DFT results

[DFT (PBEsol)] PbSiGe2 in C2/m, +1% uniaxial strain along [010]: average volume per atom = 26.1 A^3/atom
[sX-LDA] H4SnNI3 in R3: average volume per atom = 25.1 A^3/atom
[DFT (PBEsol)] MgScCu in Cmcm: average volume per atom = 17.8 A^3/atom
[r2SCAN+rVV10] GeSiC2 in P-6m2, -0.5% uniaxial strain along [11-20]: average volume per atom = 15.1 A^3/atom
[r2SCAN meta-GGA] MgTiIrAl in F-43m, +0.8% biaxial strain in the (001) plane: average volume per atom = 15.1 A^3/atom
[EAM (force field)] TiPt2Al in Fm-3m: average volume per atom = 16.3 A^3/atom
[PET-OMat-S (machine-learned potential)] alpha-Sr2VO4 in I4/mmm: average volume per atom = 13.9 A^3/atom; vs measured: volume 13.22 Å³/atom (diffraction)
[PET-OMAD-S (machine-learned potential)] NaAgTl2S2Se2 in C2: average volume per atom = 27.9 A^3/atom
[DFT (PBEsol)] NbCo5 in Cmmm: average volume per atom = 11.3 A^3/atom
[BEEF-vdW] Zr2Al in Amm2: average volume per atom = 21.2 A^3/atom
[DFT (PBEsol)] Na2LaBiSeS3 in Pm: average volume per atom = 24.9 A^3/atom
[DFT (PBEsol)] PdC2 in Pa-3: average volume per atom = 9.9 A^3/atom
[r2SCAN meta-GGA] MgAgIn in F-43m: average volume per atom = 22.8 A^3/atom
[MACE-MPA-0 (machine-learned potential)] In4Sb3Bi in P-43m, +3% biaxial strain in the (001) plane: average volume per atom = 37.5 A^3/atom
[DFT-LDA] Sr2PtAuN in P4/mmm: average volume per atom = 21.0 A^3/atom
[rev-vdW-DF2] TaTiCN in R3m: average volume per atom = 10.3 A^3/atom
[r2SCAN-L] Cd3Ir2Ag in P4/mmm: average volume per atom = 17.6 A^3/atom
[r2SCAN+SOC] MgZn2Ge3As6 in C2: average volume per atom = 23.2 A^3/atom
[DFT-LDA] CaZr2Ag2 in I4/mmm: average volume per atom = 22.3 A^3/atom
[vdW-DF3-opt1] Ta3Sn in Pm-3n, -2.4% biaxial strain in the (001) plane: average volume per atom = 17.8 A^3/atom; vs measured: unstrained Ta3Sn (Pm-3n): volume 18.36 Å³/atom (diffraction)
[r2SCAN meta-GGA] Hf2Ru in P4/mmm: average volume per atom = 18.6 A^3/atom
[r2SCAN+rVV10+SOC] Rh7Ga in Fm-3m: average volume per atom = 13.6 A^3/atom
[DFT-LDA] Sr3Se2Te in P-3m1: average volume per atom = 30.7 A^3/atom
[PET-MAD-S 1.6+D3(BJ) (machine-learned potential)] AuBiW2O8 in P-1: average volume per atom = 13.7 A^3/atom
[MACE-MPA-0 (machine-learned potential)] Ca8LiPd3 in P422: average volume per atom = 29.5 A^3/atom
[PET-OMAD-S (machine-learned potential)] MgAg2GeTe4 in I-42m: average volume per atom = 31.3 A^3/atom
[HSE06+D3(BJ)] Sr7CaP4 in R3m: average volume per atom = 38.9 A^3/atom
[DFT (PBEsol)] Mn2Fe4Al3In3 in I4/mmm: average volume per atom = 14.0 A^3/atom
[DFT-LDA] NbV2Ga3 in C2/m: average volume per atom = 14.0 A^3/atom
[PET-OMAD-S (machine-learned potential)] Ti4ZnInO2 in P-6m2, +2.4% biaxial strain in the (10-10) plane: average volume per atom = 13.8 A^3/atom
[r2SCAN meta-GGA] In4GaP2Sb3 in R3m, +1% biaxial strain in the (0001) plane: average volume per atom = 30.4 A^3/atom
[BEEF-vdW] Zr2Cu3In2 in R-3m: average volume per atom = 19.3 A^3/atom